Task: estimate the mTASK result for W₂MoSe₆ (P6̄m2).
Answer: CBM effective mass 0.71 mₑ

Q: What does AM05 give for ScAgSe₂ (P3̄m1) (under biaxial strain of +1.5% in the (101̄0) plane)?
A: The V/N is 21.5 Å³/atom.

Task: estimate the SevenNet-0 (machine-learned potential) result for In₂AsBi (I4̄2d).
Answer: V/N 34.6 Å³/atom

Task: estimate the GFN1-xTB (tight binding) result for Nb₈Pt (Fmmm).
Answer: B_0 109 GPa

Task: estimate the HSE06 result for InAl₄N₂As₃ (I4̄m2) (remark: without LO-TO splitting).
Answer: highest phonon wavenumber at q = 0 (without LO–TO splitting) 555 cm⁻¹

Q: What does PBEsol give for Co₃Ni (I4/mmm)?
A: The net magnetic moment μ is 1.38 μ_B/atom.

Task: estimate the r²SCAN result for LuSF (R3̄m) ([0001], [112̄0] shear strain component = +3.38%) (remark: doubtful).
Answer: CBM effective mass 0.54 mₑ

Task: estimate the LDA result for C₃₄H₄₂N₆NiS₄ (P1̄) (under 1 GPa) (remark: doubtful: the cell isn't fully relaxed).
Answer: calculated band gap E_g 0.53 eV

Q: What does HSE06 give for Cr₂AuSe₄ (Fd3̄m)?
A: The calculated band gap E_g is 0.00 eV.

Q: What does OFR2 give for LaRu₂FeO₆ (R3) (remark: doubtful)?
A: The DOS within ~0.2 eV of E_F is 0.504 states/eV per atom, the spin polarisation near the Fermi level is 82.13 % and the maximum site-projected spin moment is 3.698 Bohr magnetons.

Q: What does PET-OMAD-S (machine-learned potential) give for Ti₃Ru₂Cu (P4/mmm)?
A: The V/N is 14.1 Å³/atom.

Task: estimate the SOGGA result for Ir₅GaAl₄ (P4/mmm).
Answer: DOS within ~0.2 eV of E_F 0.344 states/eV per atom

Task: estimate the r²SCAN result for CoPd₃Ni₄ (I4/mmm).
Answer: DOS within ~0.2 eV of E_F 1.026 states/eV per atom, spin polarisation near the Fermi level -74.77 %, Hill shear modulus 78.13 GPa, isotropic Young's modulus in the Voigt–Reuss–Hill (VRH) scheme 207.0 GPa, C11 275.5 GPa and C12 144.8 GPa

Task: estimate the HSE06 result for a 2D form of USbAsO₆ (ε_biax = +3% in plane) (remark: doubtful).
Answer: VBM depth below vacuum 7.04 eV

Q: What does PET-OMAD-S (machine-learned potential) give for Cd₃Sn₃Se₅Te (C2/m)?
A: The Hill shear modulus is 24.77 GPa, the isotropic Young's modulus in the Voigt–Reuss–Hill (VRH) scheme is 64.24 GPa, the Poisson's ratio (Hill) is 0.297, the polycrystalline longitudinal sound velocity is 3.563 km/s, the speed of sound (shear waves, polycrystal) is 1.915 km/s and the Debye temperature from elastic constants is 218.0 K.

Q: What does BLYP give for V5Ru4Ni (P4/mmm) (remark: doubtful: it includes the strain energy of another functional's geometry)?
A: The formation energy per atom is -0.18 eV/atom.

Task: estimate the HISS result for Hf₄CN₂ (P1) (P1-ordered, unlike-pair fraction 25%).
Answer: calculated band gap E_g 0.00 eV

Q: What does PBEsol give for IrPTe (P2₁/c) (remark: without LO-TO splitting)?
A: The highest phonon wavenumber at q = 0 (without LO–TO splitting) is 434 cm⁻¹.

Q: What does r²SCAN give for Y₄AuZn (P4/mmm) (under biaxial strain of +1.2% in the (001) plane)?
A: The DOS within ~0.2 eV of E_F is 1.295 states/eV per atom, the strain energy E_s is 2.499 meV per atom and the mean in-plane stress σ_∥ (positive = tensile) is 1.098 GPa.

Q: What does PBEsol give for Fe₃Sn (P6₃/mmc) ([11̄00] axis strained uniaxially by +1%)?
A: The V/N is 13.2 Å³/atom.
When unstrained Fe3Sn (P63/mmc) is measured, the volume is 13.98 Å³/atom (diffraction).

Task: estimate the PBEsol+D3 result for C₃H₃N₇S₃ (P1̄) (remark: doubtful).
Answer: hole effective mass (harmonic mean over directions) 6.364 mₑ

Task: estimate the HSE06 result for Fe₅Hg (Cmmm).
Answer: V/N 14.0 Å³/atom

Task: estimate the MACE-MPA-0 (machine-learned potential) result for Ni₅PdGe₃ (Amm2) (remark: doubtful: it relaxed to a cell whose proportions differ from the given one's by over 8%).
Answer: formation energy per atom -0.32 eV/atom

Task: estimate the SCAN0 result for AgCu2PSe4 (I-42m).
Answer: calculated band gap E_g 2.40 eV

Task: estimate the PBEsol result for KNiGaF₆ (P312).
Answer: optical absorption threshold at 10 per micron 4.953 eV, spectral reflectance at 589 nm 3.939 %, optical constant n at 589 nm 1.495, k at 589 nm 0.002 and optical constant n at 193 nm 1.651

Q: What does LDA give for Cr₂Cu₂SbS₆ (C2/m) (120° spiral magnetic order)?
A: The DOS within ~0.4 eV of E_F is 0.238 states/eV per atom, the maximum site-projected spin moment is 2.517 Bohr magnetons and the relative energy (ferromagnetic start = 0) is 136.4 meV per Cr atom.

Q: What does spline MEAM (force field) give for elemental tantalum (Cccm)?
A: The V/N is 18.9 Å³/atom.
Measurements on Ta (P-421m) find a volume of 18.44 Å³/atom (295 K, diffraction).

Q: What does HSE06 give for trichromium dicarbide (Cmcm) (uniaxially strained by +2.4% along [010], zero transverse strain)?
A: The calculated band gap E_g is 0.00 eV.
As measured, unstrained Cr3C2 (Pnma) has a band gap of 0 eV (metallic, no gap).

Task: estimate the HSEsol result for Be₃Zn₃SeTe₅ (P3m1).
Answer: calculated smallest direct gap 1.854 eV and hole effective mass (harmonic mean over directions) 0.353 mₑ

Q: What does BEEF-vdW give for CaZrSO₆ (P312) (remark: without LO-TO splitting)?
A: The highest phonon wavenumber at q = 0 (without LO–TO splitting) is 713 cm⁻¹.

Task: estimate the r²SCAN result for MnV (Pm3̄m).
Answer: V/N 11.7 Å³/atom
Measurements on MnV (Pm-3m) find a volume of 12.19 Å³/atom (diffraction).

Task: estimate the GW (G0W0 from r²SCAN) result for cubic potassium cadmium trifluoride (Pm3̄m).
Answer: optical absorption threshold at 10 per micron 8.444 eV, spectral reflectance at 589 nm 2.721 %, optical constant n at 589 nm 1.395, k at 589 nm 0.000, optical constant n at 193 nm 1.480 and k at 193 nm 0.000
When KCdF3 (Pnma) is measured, the refractive index is 1.46 (at 589 nm).